Calculated properties

Task: estimate the DFT (r2SCAN) result for Co7Ge (Pmm2, orthorhombic).
Answer: theoretical density 9.15 g/cm3, energy above the lowest-energy combination of other phases 54 meV atom⁻¹, cohesive energy 4.59 eV/atom and N(E_F) 0.66 per eV per atom

In experiments on Sr2MgWO6 (I4/m), the optical gap is 3.6 eV (at room temperature, from the onset of optical absorption).
Task: estimate the hybrid DFT (HSE06) result for Sr2MgWO6 (I4/m, tetragonal).
Answer: calculated smallest valence-to-conduction band separation at the same k-point 4.51 eV

Q: What does an optimally tuned hybrid (PBE-based) give for marcasite-type RuSb2?
A: The optimally tuned α_SR is 16.2 % and the spread Ω of the Wannier function used in the optimal tuning is 5.95 Å².

Q: What does r2SCAN+rVV10 give for PdCO3 (Pnma)?
A: The formation energy per atom is -0.95 eV/atom.

Q: What does hybrid DFT (HSE06) give for Cu7Mo3O15(ClO4)(OH) (P1, triclinic) (remark: the magnetic order is undecided)?
A: The maximum local magnetic moment is 0.75 μ_B, the saturation magnetization is 0.03 T and the energy change from FM to the most stable non-FM ordering is -7 meV per magnetic atom.

Q: What does r2SCAN+rVV10 give for CaY2Te4 (R-3m, rhombohedral)?
A: The cell volume per atom is 33.8 Å^3/atom.

Task: estimate the DFT (r2SCAN) result for MgBeSiC2 (P3m1, trigonal).
Answer: formation energy per atom -0.15 eV/atom

Q: What does r2SCAN+D4 give for Ta2Te3Se (Cm)?
A: The formation energy per atom is -0.53 eV/atom.

Q: What does DFT (r2SCAN) give for the (201) surface plane of Gd2Ge2O7 (P41212, tetragonal)?
A: The specific surface energy is 1.37 J/m^2.

Q: What does r2SCAN+rVV10 give for α-BaZn2As2?
A: The theoretical density is 6.09 g/cm3, the energy above the lowest-energy combination of other phases is -121 meV atom⁻¹ and the cohesive energy is 3.19 eV/atom.

Task: estimate the r2SCAN+rVV10 result for the (11-21) surface plane of Pt2Bi (P63/mmc, hexagonal) (remark: perhaps lowered by a distortion).
Answer: specific surface energy 0.61 J/m^2

Task: estimate the r2SCANh result for Sr5Ir2O9 (P321, trigonal).
Answer: magnetic moment per atom 0.00 μB/atom

Q: What does hybrid DFT (HSE06) give for Ba2ZnO3 (Immm, orthorhombic)?
A: The calculated smallest valence-to-conduction band separation at the same k-point is 2.14 eV and the calculated E_g^SOC is 2.14 eV.

Q: What does DFT (r2SCAN) give for an isolated Cu solute atom in V2Fe (I4/mmm, tetragonal)?
A: The Cu solution energy E_sol is 0.73 eV, the copper solution energy E_sol at saturation is 0.73 eV, the volume change per Cu solute atom is -1.1 Å³ and the ΔH_sol(saturation) − ΔH_sol(elemental reference) is 0.00 eV.

Q: What does DFT (r2SCAN) give for Sc2Fe2Br (P63/mmc, hexagonal)?
A: The formation energy per atom is -0.48 eV/atom.

Q: What does hybrid DFT (HSE06) give for SrCaBN2Cl (R3m)?
A: The calculated E_gap is 3.90 eV.

Task: estimate the hybrid DFT (HSE06) result for SnSiI8 (P213, cubic).
Answer: calculated E_gap 2.87 eV

Task: estimate the r2SCAN+rVV10 result for Zr2NbTe2 (I4/mmm, tetragonal).
Answer: shear modulus of elasticity 36 GPa and E-modulus 90 GPa

Q: What does DFT (r2SCAN) give for TbMo2SbO9 (C2/c, monoclinic)?
A: The cell volume per atom is 15.7 Å^3/atom.

Task: estimate the DFT (r2SCAN) result for the (110) surface plane of ReIrGa5Si (C2/m, monoclinic).
Answer: vacuum work function 4.38 eV

Task: estimate the r2SCAN+rVV10 result for Cs10Si4Te2Se (Cm, monoclinic).
Answer: formation energy per atom -0.73 eV/atom

Q: What does r2SCAN+D4 give for the (100) surface plane of LiBiO2(OH)2 (C2/c, monoclinic)?
A: The specific surface energy is 0.37 J/m^2.

Q: What does DFT (r2SCAN) give for NbPd (Pnma, orthorhombic)?
A: The magnetic moment per atom is 0.58 μB/atom.

Task: estimate the G0W0@r2SCAN result for PtSb2(PO4)2(P2O7)2 (R-3, rhombohedral).
Answer: bandgap calculated with G0W0 3.85 eV

Q: What does hybrid DFT (HSE06) give for AgPN2 (I-42d, tetragonal)?
A: The calculated smallest valence-to-conduction band separation at the same k-point is 4.17 eV, the calculated E_g^SOC is 3.31 eV, the theoretical density is 6.30 g/cm3 and the energy above the lowest-energy combination of other phases is 144 meV atom⁻¹.

Q: What does DFT-PBEsol give for the (0001) surface plane of Nb2PSe2 (P63/mmc, hexagonal)?
A: The vacuum work function is 5.59 eV.

Task: estimate the DFT (r2SCAN) result for Zn2Hf5N4 (P63/mmc, hexagonal).
Answer: theoretical density 12.21 g/cm3, cohesive energy 6.32 eV/atom and N(E_F) 0.28 per eV per atom

Task: estimate the r2SCAN+rVV10 result for B2AsP (P3m1).
Answer: theoretical density 4.20 g/cm3, energy above the lowest-energy combination of other phases 43 meV atom⁻¹ and cohesive energy 5.06 eV/atom

Task: estimate the hybrid DFT (HSE06) result for CaN4 (Cmmm, orthorhombic).
Answer: calculated E_gap 0.00 eV

Task: estimate the r2SCAN+rVV10 result for Y2Ni2Si2I (I4/mmm, tetragonal).
Answer: cell volume per atom 21.1 Å^3/atom

Q: What does DFT (r2SCAN) give for the (30-31) surface of Na3PtAu2Sn3 (P-62m)?
A: The specific surface energy is 0.63 J/m^2.

Task: estimate the DFT (r2SCAN) result for Mg7Zn8Os(CO3)16 (R-3, rhombohedral).
Answer: theoretical density 4.11 g/cm3, energy above the lowest-energy combination of other phases 33 meV atom⁻¹ and cohesive energy 5.42 eV/atom